First-principles data

Q: What does DFT-r2SCAN give for SrCoSi3 (I4mm)?
A: The V/N is 16.8 Å3/atom.

Q: What does r2SCAN+D3 give for SrAlSiH (P-3m1)?
A: The V/N is 19.0 Å3/atom.

Q: What does DFT-PBE give for ScMgGe (Pnma)?
A: The V/N is 19.8 Å3/atom.

Q: What does DFT-r2SCAN give for CaRhGeH (P4/nmm)?
A: The V/N is 16.1 Å3/atom.

Task: estimate the DFT-r2SCAN result for Nb3B4 (Immm).
Answer: V/N 10.5 Å3/atom
Experiment gives it a volume of 10.97 Å³/atom (diffraction).

Task: estimate the DFT-r2SCAN result for NiOsSb4 (P21/c).
Answer: V/N 21.8 Å3/atom

Task: estimate the DFT-r2SCAN result for MgGeP2 (P-4m2).
Answer: V/N 21.9 Å3/atom

Q: What does r2SCAN+rVV10 give for AgPbOBr (P4/nmm)?
A: The V/N is 26.4 Å3/atom.

Q: What does DFT-r2SCAN give for ScZr5 (P-62m)?
A: The V/N is 23.5 Å3/atom.

Task: estimate the r2SCAN+rVV10 result for PrRh2IrB2 (Cmmm).
Answer: V/N 13.5 Å3/atom

Task: estimate the DFT-r2SCAN result for GdMn2H6 (F-43m).
Answer: V/N 8.3 Å3/atom

Task: estimate the r2SCAN+rVV10 result for K2S5 (P212121).
Answer: V/N 25.4 Å3/atom
Experiment gives K2S5 (P212121) a volume of 26.66 Å³/atom (diffraction).

Q: What does DFT-r2SCAN give for BaNbCoAs2 (I-4m2)?
A: The V/N is 22.1 Å3/atom.

Task: estimate the DFT-r2SCAN result for Rb2Al2O(BO3)2 (P-31c).
Answer: V/N 14.7 Å3/atom
When Rb2Al2O(BO3)2 (P21/c) is measured, the volume is 14.91 Å³/atom (293 K, diffraction).

Q: What does DFT-r2SCAN give for Sr3Au2O6 (Pmmm)?
A: The V/N is 15.8 Å3/atom.

Q: What does r2SCAN+rVV10 give for ZnI2 (C222)?
A: The V/N is 36.0 Å3/atom.

Task: estimate the DFT-r2SCAN result for YThC2N (Cm).
Answer: V/N 15.3 Å3/atom

Task: estimate the DFT-r2SCAN result for MgTi3N4 (Cmmm).
Answer: V/N 9.6 Å3/atom

Task: estimate the DFT-r2SCAN result for RbNaTiO3 (C2/c).
Answer: V/N 14.9 Å3/atom

Q: What does DFT-r2SCAN give for GeP2 (Cmc21)?
A: The V/N is 23.6 Å3/atom.

Task: estimate the DFT-r2SCAN result for NaZn2AlO4 (I-42m).
Answer: V/N 11.7 Å3/atom

Q: What does DFT-r2SCAN give for LiIrAs2 (Pnnm)?
A: The V/N is 15.3 Å3/atom.

Q: What does r2SCAN+rVV10 give for Li2ThCl6 (C2/m)?
A: The V/N is 24.6 Å3/atom.

Task: estimate the DFT-r2SCAN result for KBaSb (F-43m).
Answer: V/N 46.7 Å3/atom

Q: What does r2SCAN+rVV10 give for D022 HfAl3?
A: The V/N is 16.9 Å3/atom.

Q: What does r2SCAN+rVV10 give for CdSnF4 (Aem2)?
A: The V/N is 14.4 Å3/atom.

Task: estimate the DFT-r2SCAN result for Zr3Nb2Si3B (P63/mcm).
Answer: V/N 16.3 Å3/atom

Task: estimate the r2SCAN+rVV10 result for CsNaSe (P4/nmm).
Answer: V/N 32.8 Å3/atom
When it is measured, the volume is 33.56 Å³/atom (diffraction).

Task: estimate the r2SCAN+D4 result for YBi2O3Cl3 (Pmmn).
Answer: V/N 18.4 Å3/atom

Q: What does DFT-r2SCAN give for chalcopyrite CdGeAs2?
A: The V/N is 25.3 Å3/atom.

Q: What does DFT-r2SCAN give for SrPt3B2 (P6/mmm)?
A: The V/N is 14.5 Å3/atom.

Task: estimate the r2SCAN+rVV10 result for BaMgH2F2 (Cmc21).
Answer: V/N 14.2 Å3/atom